Computed values

Compound; Space group; Case; Theory; Remark; Result; expt.
Ni3In; Pm-3m; -2.4% uniaxial strain along [001]; HSE06; -; lowest Γ-point phonon frequency excluding acoustic modes (imaginary reported as negative) 143.6 1/cm; -
TaW3CN3; P3m1; -; r2SCAN; doubtful: it includes the strain energy of another functional's geometry; heat of formation -0.16 eV atom⁻¹; -
ordered MgLaLiSi1.5Ge0.5; C2; -; r2SCAN; -; density of electronic states g(E) within roughly 0.2 eV on either side of the Fermi level 0.435 states/eV per atom; -
CaHfO3; Cmcm; -; MACE-MPA-0 (machine-learned potential); -; atomic volume 12.7 Å^3/atom; -
Na2HgGeTeSSe2; P1; -; r2SCAN; -; B0 26 GPa; -
ordered In0.5Ga0.5As0.25Sb0.75; Pmm2; -1% biaxial strain in the (100) plane; SG4; -; calculated band gap 0.00 eV; -
V2Co3Ni; Cmmm; at 10 GPa; MS-PBEl; -; atomic volume 10.5 Å^3/atom; -
Ga2InSb2; P-3m1; -; r2SCAN; -; heat of formation 0.00 eV atom⁻¹; -
ordered AlP0.25As0.75; Pmm2; -; PBEsol; doubtful; hole effective mass mh* harmonically averaged over directions 0.280 m_e; -
PdInSn; P6_3mc; -; mBEEF; doubtful: it includes the strain energy of another functional's geometry; heat of formation -0.39 eV atom⁻¹; -
ScCoIr2B2; Cccm; +1% biaxial strain in the (010) plane; GAM; -; "density of electronic states g(E) within roughly 0.4 eV on either side of the Fermi level 0.497 states/eV per atom; energy relative to the unstrained structure 3.077 meV per atom; mean in-plane stress (negative in compression) 4.281 GPa"; -
CoNiAgAl; Pmm2; -; PBEsol+SOC; -; total magnetic moment per atom 0.32 μ_B/atom; -
zincblende HgTe; -; -; BEEF-vdW; -; atomic volume 38.3 Å^3/atom; volume 34.01 Å³/atom (diffraction)
Ti3Mo3IrAl; R3; -; PET-MAD-S 1.6 (machine-learned potential); -; heat of formation -0.42 eV atom⁻¹; -
AgIn2PS2; I-4m2; -; LDA; -; B0 71 GPa; -
CdSiF6; R-3; -; LDA; doubtful: it includes the strain energy of another functional's geometry; heat of formation -3.09 eV atom⁻¹; -
Ti6Sc2O; P-3m1; -; PBEsol; -; "density of electronic states g(E) within roughly 0.2 eV on either side of the Fermi level 1.043 states/eV per atom; Hill shear modulus 54.20 GPa; polycrystalline Young's modulus (Hill) 139.2 GPa; single-crystal elastic constant C11 174.0 GPa; single-crystal elastic constant C12 80.74 GPa; single-crystal elastic constant C13 64.32 GPa"; -
LuAlO3; P2_1/m; -; PBEsol; -; θD from the mean sound velocity 452.6 K; -
RuTaCN; Amm2; -; r2SCAN+SOC; -; heat of formation -0.21 eV atom⁻¹; -
Cs2ThBr2Cl3I; Fmm2; -; PBEsol; doubtful: two programs disagree under PBEsol; electron effective mass 2.08 m_e; -
Hf2ZrLiN; P4/mmm; -; HSE06; -; atomic volume 17.4 Å^3/atom; -
Mo2Ru; P-3m1; -; PBEsol; -; atomic volume 14.8 Å^3/atom; -
ordered ScTa0.5Nb0.5Ge; P-4m2; -; r2SCAN; -; heat of formation -0.70 eV atom⁻¹; -
Mg2SiO4; P-3m1; +3.6% uniaxial strain along [11-20]; r2SCAN; -; calculated smallest valence-to-conduction band gap at the same k-point 5.503 eV; unstrained Mg2SiO4 (forsterite, Pnma): band gap 8.7 eV (300 K, normal-incidence specular reflectance)